Simulation summary

r2SCAN meta-GGA predicts that Ba3Si2O7 (No. 167) has a shear modulus of 23 GPa and an elastic modulus of 59 GPa.
r2SCAN+rVV10 gives Sr10Sb2Te7 (No. 119) a shear modulus of 22 GPa and an elastic modulus of 55 GPa.
r2SCAN meta-GGA predicts that MgAl2O4 (I41/amd) has a shear modulus of 120 GPa and an elastic modulus of 301 GPa. When MgAl2O4 (spinel, Fd-3m) is measured, the shear modulus is 110 GPa (298 K) and the Young's modulus is 238 GPa (ceramic, 5% porosity).
r2SCAN meta-GGA predicts that Ti4Fe3Co (No. 166) has a shear modulus of 89 GPa and an elastic modulus of 222 GPa.
r2SCAN+U gives Cu2ZrO4 (I41/a) a shear modulus of 84 GPa and an elastic modulus of 223 GPa.
r2SCAN meta-GGA predicts that CaY7Si8Te24 (No. 146) has a shear modulus of 8 GPa and an elastic modulus of 20 GPa.
r2SCAN meta-GGA predicts that Ta3Au4 (No. 129) has a shear modulus of 59 GPa and an elastic modulus of 161 GPa.
r2SCAN+rVV10 gives KHf4Si6Te2 (No. 65) a shear modulus of 58 GPa and an elastic modulus of 142 GPa.
r2SCAN meta-GGA gives Nb2VS4 (Pnnm) a shear modulus of 77 GPa and an elastic modulus of 184 GPa.
r2SCAN+rVV10 gives RbKCuVSe4 (No. 22) a shear modulus of 10 GPa and an elastic modulus of 27 GPa.
r2SCAN meta-GGA predicts that WReAlSi (No. 129) has a shear modulus of 173 GPa and an elastic modulus of 421 GPa.
r2SCAN meta-GGA predicts that KTiW3Si8N16 (No. 194) has a shear modulus of 56 GPa and an elastic modulus of 143 GPa.
DFT (PBEsol) predicts that Y2MgNi2 (No. 127) has a shear modulus of 29 GPa and an elastic modulus of 78 GPa.
r2SCAN+rVV10 predicts that CdPdSn2O6 (Cmmm) has a shear modulus of 65 GPa and an elastic modulus of 174 GPa.
r2SCAN+U gives ZnFe2O4 (No. 148) a shear modulus of 27 GPa and an elastic modulus of 75 GPa. In the lab, ZnFe2O4 (Fd-3m) shows a shear modulus of 62.5 GPa (single crystal, Hill average of ultrasonic elastic constants of Watanabe et al.).
r2SCAN meta-GGA predicts that FeCoSb (F-43m) has a shear modulus of 60 GPa and an elastic modulus of 159 GPa.